First-principles data

At the DFT-PBEsol level, AuSn₃ (Pm3̄m, cubic) (remark: without LO-TO splitting) shows an ω_max(Γ) of 121 1/cm.

According to DFT-PBEsol, rock-salt CsF (Fm-3m) (remark: without LO-TO splitting) has an ω_max(Γ) of 115 1/cm. In the lab, CsF (Fm-3m) shows a highest zone-centre phonon of 127 cm⁻¹ (film, far-infrared transmission).

According to EDIP (force field), wurtzite silicon carbide (ε_biax = -1.5% in the (101̄0) plane) (remark: without LO-TO splitting) has an ω_max(Γ) of 1105 1/cm. As measured, unstrained SiC (3-layer polytype, F-43m) has a highest zone-centre phonon of 795 cm⁻¹ (Raman).

According to DFT-PBEsol, AlB2-type yttrium diboride (P6/mmm, hexagonal) (uniaxial strain ε = +2% along [112̄0]) (remark: without LO-TO splitting) has an ω_max(Γ) of 636 1/cm.

According to DFT-PBEsol, ScCo2Si2 (I4/mmm) (remark: without LO-TO splitting) has an ω_max(Γ) of 490 1/cm.

At the DFT (r2SCAN) level, RuCuNb₂ (P4/mmm, tetragonal) (remark: without LO-TO splitting) shows an ω_max(Γ) of 219 1/cm.

According to DFT (LDA), TaRuSb (F-43m) (on the lattice of ZrRuSb) (remark: without LO-TO splitting) has an ω_max(Γ) of 208 1/cm.

According to DFT (LDA), AlB2-type magnesium diboride (at p = 10 GPa) (remark: without LO-TO splitting) has an ω_max(Γ) of 735 1/cm.

At the PET-OMAD-S (machine-learned potential) level, rock-salt RbCl (Fm-3m) (at 1 GPa) (remark: without LO-TO splitting) shows an ω_max(Γ) of 128 1/cm. When RbCl (Fm-3m) is measured, the highest zone-centre phonon is 118 cm⁻¹ (film, far-infrared transmission).

At the PET-OMAD-S (machine-learned potential) level, smithsonite (zinc carbonate) (at p = 10 GPa) (remark: without LO-TO splitting) shows an ω_max(Γ) of 1437 1/cm. When ZnCO3 (R-3c) at ambient pressure is measured, the highest zone-centre phonon is 1408 cm⁻¹ (powder, Raman).

According to optB88-vdW, gallium-I (remark: without LO-TO splitting) has an ω_max(Γ) of 214 1/cm. As measured, it has a highest zone-centre phonon of 246 cm⁻¹ (Raman scattering).

At the PET-OMAD-S (machine-learned potential) level, CaBGeH (P3m1, trigonal) (remark: without LO-TO splitting) shows an ω_max(Γ) of 2022 1/cm.

According to DFT-PBEsol, Ta₃Si (Pm3̄n, cubic) (lattice fixed to that of V₃Si) (remark: without LO-TO splitting) has an ω_max(Γ) of 436 1/cm.

At the DFT (LDA) level, rock-salt sodium bromide (at p = 1.5 GPa) (remark: without LO-TO splitting) shows an ω_max(Γ) of 175 1/cm. When NaBr (Fm-3m) is measured, the highest zone-centre phonon is 135 cm⁻¹ (film, far-infrared transmission).

At the DFT-PBEsol level, TiMoC (P3m1, trigonal) (remark: without LO-TO splitting) shows an ω_max(Γ) of 674 1/cm.

At the DFT-PBEsol level, cubic aluminum phosphide (ε_biax = +1.6% in the (110) plane) (remark: without LO-TO splitting) shows an ω_max(Γ) of 425 1/cm. In experiments on unstrained AlP (F-43m), the zone-centre TO phonon is 54.6 meV, or 440 cm⁻¹ (300 K).

According to DFT-PBEsol, potassium tetrabromoplatinate(II) (P4/mmm, tetragonal) (ε_biax = -1% in the (001) plane) (remark: without LO-TO splitting) has an ω_max(Γ) of 237 1/cm. In the lab, unstrained K2PtBr4 (P4/mmm) shows a highest zone-centre phonon of 232 cm⁻¹ (powder, far-infrared transmission).

According to DFT (LDA), Pb2ZnSe2Te (I4/mmm) (remark: without LO-TO splitting) has an ω_max(Γ) of 156 1/cm.

At the DFT (r2SCAN) level, Cs2TeI6 (Fm-3m) (at 1.5 GPa) (remark: without LO-TO splitting) shows an ω_max(Γ) of 166 1/cm.

According to PET-MAD-S 1.6 (machine-learned potential), Ti2NbVN4 (Cmmm) (remark: without LO-TO splitting) has an ω_max(Γ) of 596 1/cm.

According to DFT-PBEsol, K₄BeP₂ (R3̄m, rhombohedral) (remark: without LO-TO splitting) has an ω_max(Γ) of 859 1/cm.

At the DFT (r2SCAN) level, HfNbSi (P3m1, trigonal) (remark: without LO-TO splitting) shows an ω_max(Γ) of 409 1/cm.

According to DFT-PBEsol, CsCl-type CsBr (Pm-3m) (at 8 GPa) (remark: without LO-TO splitting) has an ω_max(Γ) of 128 1/cm. As measured, CsBr (Pm-3m) at ambient pressure has a highest zone-centre phonon of 76.39 cm⁻¹ (measured phonon dispersion).

At the DFT-PBEsol level, AgHgS (Cmcm, orthorhombic) (remark: without LO-TO splitting) shows an ω_max(Γ) of 307 1/cm.

At the MACE-MPA-0 (machine-learned potential) level, BeZnS₂ (P4̄m2, tetragonal) (remark: without LO-TO splitting) shows an ω_max(Γ) of 512 1/cm.

At the DFT-PBEsol level, SrPd₂Ge₂ (I4/mmm, tetragonal) (remark: without LO-TO splitting) shows an ω_max(Γ) of 203 1/cm.

At the SevenNet-l3i5 (machine-learned potential) level, AuLi (P6₃/mmc, hexagonal) (remark: without LO-TO splitting) shows an ω_max(Γ) of 341 1/cm.

According to DFT-PBEsol, CdHgSe₂ (P3m1, trigonal) (remark: without LO-TO splitting) has an ω_max(Γ) of 181 1/cm.

According to PET-OMAD-S (machine-learned potential), alpha-lithium gallate (remark: without LO-TO splitting) has an ω_max(Γ) of 567 1/cm.

According to DFT-PBEsol, Sr₂ZnN₂ (I4/mmm, tetragonal) (ε_biax = +1.5% in the (001) plane) (remark: without LO-TO splitting) has an ω_max(Γ) of 667 1/cm.

According to DFT-PBE, gamma titanium aluminide (at p = 8 GPa) (remark: without LO-TO splitting) has an ω_max(Γ) of 337 1/cm.

According to DFT-PBEsol, AlB2-type scandium diboride (remark: without LO-TO splitting) has an ω_max(Γ) of 768 1/cm.